DFT results

With GGA-PBEsol, we obtain for orthorhombic HfSnO4 (Pnc2) a volume per atom of 12.0 Å^3/atom. Calculations on tetragonal HfCuGeSi (P4/nmm) with SevenNet-l3i5 (machine-learned potential) yield a K_0 of 126 GPa. With GGA-PBEsol, we obtain for orthorhombic VW2NbC4 (Cmmm) (remark: without LO-TO splitting) a highest phonon wavenumber at q = 0 (without LO–TO splitting) of 735 1/cm. With HISS, we obtain for tetragonal TaNbAl6 (P4/mmm) (in the TaNbW6 lattice) a calculated band gap of 0.00 eV. Calculations on hexagonal cesium vanadium trichloride (P6_3/mmc) with GGA-PBEsol (remark: not the ground state) yield a softest optical mode frequency at q = 0 (negative if unstable) of 43.71 1/cm. Calculations on rhombohedral Ti2CrMo3 (R-3m) with GGA-PBEsol yield a volume per atom of 15.6 Å^3/atom. With DFT-LDA, we obtain for monoclinic HfZr2O6 (Cm) a conduction-band effective mass of 1.13 mₑ. With r2SCAN meta-GGA, we obtain for tetragonal Ca4Pt2FeNiN2 (I4/mmm) (-0.8% equibiaxial strain in (001)) an a-axis lattice constant of 6.957 angstrom, a lattice constant c of 7.156 angstrom, a crystallographic density D_x of 6.646 g/cm³, an average nearest-neighbor distance of 2.308 angstrom, a distance from nitrogen to the closest atom in its first coordination shell of 1.788 angstrom and a d_max from N to its first coordination shell of 1.790 angstrom. With r2SCAN meta-GGA, we obtain for NbSbP2O10 (P4mm) (+1.6% biaxial strain in the (001) plane) a volume per atom of 11.9 Å^3/atom. Calculations on orthorhombic La4Cu3Ge (Pmm2) ((001) in-plane biaxial strain of +2.4%, no out-of-plane cell relaxation) with r2SCAN meta-GGA yield an electronic density of states near the Fermi level (within about 0.2 eV) of 1.111 states/eV per atom. Calculations on CsLiCu2Br4 (I222) (-1% uniaxial strain along [100]) with DD-RSH-CAM (remark: doubtful: the differences between the cells may be largely numerical noise or rounding) yield a calculated band gap of 5.87 eV. With RPA@r²SCAN, we obtain for cubic NbW (Pm-3m) a total-energy difference E − E_Cmmm of 0.86 meV per atom. With r2SCAN meta-GGA, we obtain for orthorhombic Rb3KI4 (Cmmm) (remark: without LO-TO splitting) a highest phonon wavenumber at q = 0 (without LO–TO splitting) of 103 1/cm. Calculations on SrAgZn2In (Imm2) with AM05 yield a volume per atom of 22.3 Å^3/atom. With SG4, we obtain for ZrCuGa2 (P4/mmm) (at 1.5 GPa) a calculated band gap of 0.00 eV. With DFT-LDA, we obtain for Cu2InGaTe4 (I-42m) (+1% biaxial strain in the (001) plane) a volume per atom of 28.1 Å^3/atom. With GGA-PBEsol, we obtain for cubic LiTiRhGe (F-43m) a K_0 of 156 GPa. In the lab, unstrained IrSb3 (Im-3) shows a = 9.253 Å. In the lab, unstrained IrSb3 (skutterudite, Im-3) shows a density of 9.35 g/cm³. With r2SCAN meta-GGA, we obtain for skutterudite iridium triantimonide (-1.6% equibiaxial strain in (111)) an a-axis lattice constant of 9.265 angstrom, a crystallographic density D_x of 9.318 g/cm³, an average nearest-neighbor distance of 2.613 angstrom, a distance from iridium to the closest atom in its first coordination shell of 2.612 angstrom, a d_max from Ir to its first coordination shell of 2.633 angstrom and a strain along the (111) plane normal of 1.171 %. Calculations on NbSO (Pm) with PBEsol+DMFT yield a largest persistent d-electron local moment in the paramagnet of 0.121 Bohr magnetons, a largest instantaneous d-shell magnetic moment of 1.592 Bohr magnetons and a ratio of the quasiparticle effective mass to the band mass of 1.107. Calculations on monoclinic Hf2ZrTi3N6 (C2/m) (P = 6 GPa) with GGA-PBEsol yield an electronic density of states near the Fermi level (within about 0.4 eV) of 0.370 states/eV per atom. With PET-OMAD-S (machine-learned potential), we obtain for monoclinic Si2TeS3 (C2) a volume per atom of 24.9 Å^3/atom. With HSE06 hybrid DFT, we obtain for rhombohedral LiFeF6 (R-3) (in the LiOsF6 lattice) a calculated band gap of 3.75 eV. With r2SCAN meta-GGA, we obtain for RbAgGaF6 (C2) a formation enthalpy of -2.38 eV/atom. Calculations on hexagonal NbVN2 (P-6) with rev-vdW-DF2 (remark: doubtful: it includes the strain energy of another functional's geometry) yield a formation enthalpy of -1.30 eV/atom.